rhombohedral B2O3 in R-3c, no. 167 was studied in r²SCAN+rVV10, where its a equals 4.359 Å, its c-axis length equals 17.50 Å, its mass density equals 2.408 g cm⁻³, its average nearest-neighbor distance equals 1.368 Å and its average interlayer spacing equals 2.917 Å. Experiment gives B2O3 (amorphous, vitreous) a density of 1.844 g/cm³ (298 K). A (110) slab of tetragonal SnP (8.1 Å thick) was studied in DFT-PBEsol (remark: doubtful), where its average DOS within approximately ±0.2 eV of the Fermi level equals 0.564 states/eV per atom. Within WC, a (10-10) slab of trigonal TiAl in P-3m1, no. 164 (7.7 Å thick) (remark: doubtful: it includes the strain energy of another functional's geometry) is found to have a surface energy σ of 1.62 J/m2. A (001) slab of anti-rutile Ti2N (4.5 Å thick) was studied in DFT (LDA), where its average DOS within approximately ±0.2 eV of the Fermi level equals 1.090 states/eV per atom. Within DFT-PBE, a (001) slab of monoclinic Ni3In2Bi2 in C2/m, no. 12 (10.2 Å thick) is found to have a work function φ of 3.82 eV. Within DFT-PBEsol, carbon-site boron (B_C) (next to 4 Nb and 2 Ta) in monoclinic ordered Ta0.5Nb1.5CN in Pm, no. 6 (25% B doping) is found to have an a of 5.194 Å, a unit-cell parameter b of 2.987 Å, a c-axis length of 5.721 Å, a ⟨d_NN⟩ (dopant site, 6-fold coordination) of 2.260 Å and a lattice volume change on a per-atom basis of 1.366 %. Within DFT-r2SCAN, a (11-20) slab of hexagonal LiCuS in P63/mmc, no. 194 (5.8 Å thick) is found to have a surface energy σ of 0.66 J/m2. A (111) slab of cubic TaRu3 in Pm-3m, no. 221 (8.9 Å thick) was studied in DFT-r2SCAN, where its average nearest-neighbor distance equals 2.627 Å, its distance between the top and bottom atomic planes of the slab equals 6.604 Å and its shortest nearest-neighbor distance equals 2.591 Å. w-BN in P63mc was studied in PBE0, where its computed largest energy gap near the Fermi level equals 7.311 eV and its computed occupied-unoccupied gap equals 7.311 eV. In experiments on BN (h-BN, P63/mmc), the band gap is 5.97 eV (approximate). Within PET-OMat-S (machine-learned potential), monoclinic ordered Ga0.75Al0.25As in Cm, no. 8 is found to have a formation energy from the elements of -0.36 eV/atom. Within DFT-PBE, a (010) slab of orthorhombic Ag2S in Cmcm, no. 63 (11.1 Å thick) is found to have a computed band-gap energy of 1.39 eV. In the lab, bulk Ag2S (P21/c) shows a band gap of 1.1 eV (approximate). monoclinic CoAgAs4 in P21/c, no. 14 was studied in DFT-PBEsol, where its V/N equals 17.6 Å3/atom. TiBi2AlO6 in R-3 was studied in DFT-PBEsol, where its a equals 5.540 Å, its c-axis length equals 12.90 Å, its mass density equals 8.552 g cm⁻³, its average nearest-neighbor distance equals 2.027 Å and its shortest nearest-neighbor distance equals 1.918 Å. Silicon-site antimony (Sb_Si) (site 1 of 2) in monoclinic ordered Sn0.2Si0.3Ge0.5 in Cm, no. 8 (1 in every 9 substituted) was studied in DFT-r2SCAN, where its a equals 7.107 Å, its unit-cell parameter b equals 20.53 Å, its c-axis length equals 4.142 Å, its ⟨d_NN⟩ (dopant site, 4-fold coordination) equals 2.666 Å and its lattice volume change on a per-atom basis equals 3.040 %. Within DFT-r2SCAN, aluminum-site magnesium (Mg_Al) in rhombohedral YAlO3 in R32, no. 155 (1 in every 8 substituted) is found to have a total magnetic moment per cell of 1 μB and a maximum atom-resolved spin moment of 0.097 μB. The (100) surface of MgSb2O6 in P42/mnm (7.1 Å film) was studied in DFT-PBE, where its computed band-gap energy equals 1.69 eV. As measured, bulk MgSb2O6 (P42/mnm) has a band gap of 4.05 eV (powder, UV-vis diffuse reflectance). Within DFT-PBE, triclinic ordered MgSi0.75Ge0.25N2 in P1, no. 1 is found to have a formation energy from the elements of -0.97 eV/atom. Within DFT-PBE, orthorhombic TiMoSi4 in F222, no. 22 is found to have a V/N of 13.9 Å3/atom. A (100) slab of tetragonal NiAgCu2 in I-4m2, no. 119 (3.7 Å thick) was studied in EAM (force field), where its surface energy σ equals 1.35 J/m2. Within MACE-MPA-0 (machine-learned potential), CsCl-type CsI in Pm-3m is found to have a V/N of 51.2 Å3/atom. Experimentally, it has a volume of 47.62 Å³/atom (diffraction). Rh in P63/mmc was studied in DFT-PBEsol, where its a equals 2.676 Å and its c-axis length equals 8.727 Å. Within SevenNet-l3i5 (machine-learned potential), a neutral Ga vacancy (6-fold site) in Ga2SiO5 in Pnma (32-atom cell, from the pure elements) is found to have a defect formation energy of 9.78 eV. Within DFT-r2SCAN, a neutral silicon-site vacancy (V_Si) (next to 1 Ge, 1 Mo, 4 Si and 4 W) in monoclinic W2MoGeSi5 in Cm, no. 8 (simulation box of 27 atoms) is found to have an average outward displacement of the defect's nearest neighbors of 0.000 Å and a largest displacement magnitude among host-lattice atoms of 0.118 Å. orthorhombic KPbP in Imma, no. 74 was studied in DFT-PBE, where its formation energy from the elements equals -0.06 eV/atom. Within MACE-MPA-0 (machine-learned potential), antimony-site bismuth (Bi_Sb) in cuprostibite (Cu2Sb) (1 in every 8 substituted) is found to have a ΔE_sub of 0.36 eV. A (0001) slab of β-Sn3N4 (6.9 Å thick) was studied in DFT-PBE, where its average nearest-neighbor distance equals 2.011 Å, its distance between the top and bottom atomic planes of the slab equals 5.964 Å and its shortest nearest-neighbor distance equals 1.974 Å. Within DFT-PBE, monoclinic Cs4BiNbBr4Cl8 in C2/m, no. 12 (remark: doubtful) is found to have an electron band mass of 4.31 m0. A (010) slab of orthorhombic ordered Ta0.5Nb0.5P in Imm2, no. 44 (8.4 Å thick) was studied in DFT-PBE, where its work function φ equals 4.73 eV. β-NaFeO2-type ZnGeN2 was studied in PET-MAD-S 1.6+D3(BJ) (machine-learned potential), where its V/N equals 11.2 Å3/atom. Measurements on it find a volume of 11.40 Å³/atom (diffraction). An ultrathin sheet of rhombohedral GeCrTe3 in R-3, no. 148 (2L) was studied in DFT-HSE06, where its computed band-gap energy equals 0.93 eV. Experimentally, bulk GeCrTe3 (R-3) has a band gap of 0.6 eV (indirect, approximate). Within DFT-PBE, a (11-20) slab of rhombohedral ordered Cd0.4Zn0.6S0.8Se0.2 in R3m, no. 160 (8.0 Å thick) is found to have an average nearest-neighbor distance of 2.378 Å, a distance between the top and bottom atomic planes of the slab of 6.783 Å and a shortest nearest-neighbor distance of 2.270 Å. A neutral W vacancy in NbWTe4 in P-6m2 (24-atom cell) was studied in DFT (LDA), where its average DOS within approximately ±0.4 eV of the Fermi level equals 0.722 states/eV per atom.